Simulation summary

| Crystal | Symmetry | System | Method | Result | experiment |
|---|---|---|---|---|---|
| La4Si3 | I-43d | - | PBEsol, at 300 K with vibrations | atomic volume at 300 K with phonon contributions (PBEsol) 27.66 Å³/atom | - |
| RaCd2As2 | I4/mmm | - | r²SCAN | calculated Eg (direct) 0.47 eV | - |
| HoZrO3 | Pnma | - | r²SCAN | formation enthalpy -3.48 eV per atom | - |
| LaIrSi3 | I4mm | - | GGA-PBEsol | direction-averaged CLTE (PBEsol, full QHA, T = 300 K) 8.4 10⁻⁶/K; fraction of the positive thermal expansion canceled by negative-Grüneisen modes at 300 K (PBEsol) 0.0 % | - |
| alpha-Zr(SO4)2 | - | spin-unpolarized | r²SCAN | mass per unit volume 3.63 g/cm3; E_coh 5.16 eV per atom | Zr(SO4)2 (α, Pnma): density 3.68 g/cm³ (single crystal, X-ray density, X-ray diffraction) |
| SrHf2N3 | P-3m1 | - | GGA-PBEsol | net spin moment 0.00 μ_B/atom | - |
| Na2ZnGeO4 | Pc | - | r²SCAN | formation enthalpy -1.89 eV per atom | - |
| TlInBr2 | Fm-3m | - | r²SCAN | ε_inf 6.39 | - |
| Ba2Cu2ZrS5 | C2/m | - | r²SCAN+rVV10 | formation enthalpy -1.70 eV per atom | - |
| B2 LaIn | - | - | r²SCAN | net spin moment 0.00 μ_B/atom | - |
| RbCuO | Pnma | - | r²SCAN+rVV10 | average volume per atom 22.1 Å³/atom | RbCuO (I4/m): volume 22.12 Å³/atom (diffraction) |
| Ni2BeSi | Fm-3m | - | a learned potential, which relaxed it where DFT didn't | MLIP-relaxed volume 9.81 Å³/atom; ΔEf (MLIP-only relaxation) -0.518 eV per atom; ΔE_hull from MLFF-only structural relaxation -27 meV atom⁻¹ | - |
| TlBi | Fm-3m | - | r²SCAN | calculated energy band gap 0.00 eV | - |
| OsRhIr2Al4 | P4/mmm | - | GGA-PBEsol | ρ(300 K) 2.9 μΩ cm | - |
| RbN3 | P4/mmm | - | r²SCAN+rVV10 | calculated energy band gap 4.22 eV | - |
| NaCu4S4 | P-3m1 | - | r²SCAN+rVV10, for the best-conducting or the mean polarisation | ħω_p of the lowest plasmon (most conductive polarisation or polarisation average) 1.52 eV | - |
| CsGaO2 | C2/c | - | r²SCAN | ε_inf 2.76; minimum optical phonon frequency at q = 0 13 cm^-1; highest zone-centre vibrational frequency including the LO shift 659 cm^-1 | - |
| Na5TaSi2O9 | P4mm | - | r²SCAN | average volume per atom 13.1 Å³/atom | - |
| KSbTeO6 | P312 | - | r²SCAN | formation enthalpy -1.50 eV per atom | - |
| NbRu2Zn | Fm-3m | - | GGA-PBEsol | mass per unit volume 10.49 g/cm3; electronic DOS g(EF) 0.88 per eV per atom | - |
| CdZnGe2O6 | C2/c | - | DD-r²SCANH with spin-orbit coupling | calculated energy band gap 4.76 eV | - |
| Hg2CdSe2I2 | P-4m2 | - | r²SCAN+rVV10 | m*_DOS,e 0.12 m₀; smallest principal value of the conduction-band effective mass tensor 0.12 m₀; largest principal value of the conduction-band effective mass tensor 0.15 m₀; energy of the next band above the CBM at the same k-point, relative to the CBM 1.93 eV; m*_DOS,h 1.62 m₀; hole effective mass in the lightest direction 0.74 m₀ | - |
| La2I | P-3m1 | - | r²SCAN | mass per unit volume 5.90 g/cm3; decomposition energy ΔEd (compound minus competing phases) 79 meV atom⁻¹; E_coh 3.80 eV per atom; electronic DOS g(EF) 0.96 per eV per atom | - |
| K3BaHTe2 | I4mm | - | r²SCAN | mass per unit volume 3.49 g/cm3; decomposition energy ΔEd (compound minus competing phases) 8 meV atom⁻¹; E_coh 2.86 eV per atom | - |